According to DFT (LDA), distrontium iridium tetroxide (Sr2IrO4) [I4/mmm, No. 139] (under 1.5 GPa) has a volume of 13.2 Å³ per atom. When Sr2IrO4 (I41/acd) at ambient pressure is measured, the volume is 13.89 Å³/atom (diffraction).

According to MACE-MPA-0 (machine-learned potential), AlGa7N2Sb6 [R3m, No. 160] has a volume of 25.1 Å³ per atom.

At the DFT (PBEsol) level, Au2Bi [P63/mmc, No. 194] (under 1 GPa) shows a volume of 21.1 Å³ per atom. Measurements on Au2Bi (Fd-3m) at ambient pressure find a volume of 20.87 Å³/atom (diffraction).

At the PET-OMat-S (machine-learned potential) level, Fe2Ge [P63/mmc] shows a volume of 12.2 Å³ per atom.

According to SevenNet-l3i5 (machine-learned potential), ScYBiAlO6 [R3] has a volume of 12.8 Å³ per atom.

According to DFT (PBE), Na9Sn4 [Cmcm, No. 63] has a volume of 28.8 Å³ per atom. Experiment gives Na9Sn4 (Cmcm) a volume of 28.99 Å³/atom (diffraction).

According to DFT (PBEsol), fluorite-type silica has a volume of 7.8 Å³ per atom. In the lab, SiO2 (P3221) shows a volume of 12.54 Å³/atom (diffraction).

At the PET-MAD-S 1.6 (machine-learned potential) level, GeN4SiZn2 [Pc, No. 7] (+1.2% [001] uniaxial strain) shows a volume of 10.9 Å³ per atom.

At the PET-OMat-S (machine-learned potential) level, rhombohedral bismuth shows a volume of 36.7 Å³ per atom. Experiment gives it a volume of 35.39 Å³/atom (diffraction).

According to rigid-ion Morse (force field), magnesium metagermanate (MgGeO3) [R32, No. 155] (under 8 GPa) has a volume of 9.4 Å³ per atom. Measurements on MgGeO3 (C2/c) at ambient pressure find a volume of 10.88 Å³/atom (293 K, diffraction).

According to DFT (PBEsol), ordered Mg0.25Zn0.75O [Pmm2, No. 25] (under 5 GPa) has a volume of 11.5 Å³ per atom.

According to GFN1-xTB (tight binding), Al2PAs [R3m] has a volume of 21.4 Å³ per atom.

At the DFT (PBE) level, ruthenium (Ru) [Im-3m, No. 229] shows a volume of 14.2 Å³ per atom. Experiment gives Ru (P63/mmc) a volume of 13.57 Å³/atom (diffraction).

At the PET-OMat-S (machine-learned potential) level, Ta3Ir2Co6Al [Cm] (at 3 GPa) shows a volume of 13.2 Å³ per atom.

At the DFT (PBEsol) level, MgO5Sn2 [Cmcm, No. 63] (under 5 GPa) shows a volume of 12.7 Å³ per atom.

At the DFT (PBEsol) level, FeB-type lanthanum monosilicide shows a volume of 24.8 Å³ per atom. When it is measured, the volume is 25.16 Å³/atom (diffraction).

According to DFT (r2SCAN), Al6As6GaP [Cm, No. 8] has a volume of 22.5 Å³ per atom.

According to PET-OMat-S (machine-learned potential), AlCoPd2 [P3m1, No. 156] (under 2.5 GPa) has a volume of 13.8 Å³ per atom.

According to DFT (r2SCAN), molybdenum (Mo) has a volume of 15.7 Å³ per atom. As measured, it has a volume of 15.58 Å³/atom (diffraction).

At the SevenNet-0 (machine-learned potential) level, ordered Mg0.5Zn0.5O [Cm, No. 8] (+2.4% [010] uniaxial strain) shows a volume of 12.4 Å³ per atom.

At the PET-MAD-S 1.6 (machine-learned potential) level, N5Nb2Ti3 [Immm, No. 71] (under biaxial strain of -1% in the (001) plane) shows a volume of 9.9 Å³ per atom.

At the SevenNet-0 (machine-learned potential) level, B2N3Sc [Cm, No. 8] shows a volume of 8.6 Å³ per atom.

According to vdW-DF-cx, t-selenium (under biaxial strain of -1% in the (0001) plane) has a volume of 25.0 Å³ per atom. When unstrained Se (P3121) is measured, the volume is 27.26 Å³/atom (diffraction).

According to DFT (PBE), gallium nitride (GaN) [P63/mmc, No. 194] has a volume of 10.0 Å³ per atom. Experiment gives GaN (P63mc) a volume of 11.52 Å³/atom (diffraction).

According to DFT (PBE), FLaMg2Te3 [P-6m2, No. 187] (under biaxial strain of +2.4% in the (0001) plane) has a volume of 27.3 Å³ per atom.

At the rev-vdW-DF2 level, AlBN2 [Cmm2] shows a volume of 11.7 Å³ per atom.

According to PET-OMAD-S+D3(BJ) (machine-learned potential), tungsten disulfide (WS2) [P63/mmc, No. 194] (under biaxial strain of -0.8% in the (0001) plane) has a volume of 16.3 Å³ per atom. As measured, unstrained WS2 (P63/mmc) has a volume of 17.68 Å³/atom (diffraction).

At the DFT (r2SCAN) level, orthorhombic PdSn (under biaxial strain of -2% in the (100) plane) shows a volume of 19.2 Å³ per atom. In the lab, unstrained PdSn (Pnma) shows a volume of 18.74 Å³/atom (diffraction).

According to DFT (PBEsol), AuCu3Sn4 [P2/m, No. 10] (under biaxial strain of +1.5% in the (001) plane) has a volume of 19.6 Å³ per atom.

At the GFN1-xTB (tight binding) level, TlIn3As4 [P3m1] shows a volume of 28.8 Å³ per atom.

At the PBE+U level, cuprous chromite (CuCrO2) [C2/m, No. 12] shows a volume of 11.5 Å³ per atom. Experimentally, CuCrO2 (R-3m) has a volume of 10.91 Å³/atom (diffraction).

At the DFT (PBEsol) level, PdPtSn8 [C222, No. 21] shows a volume of 23.4 Å³ per atom.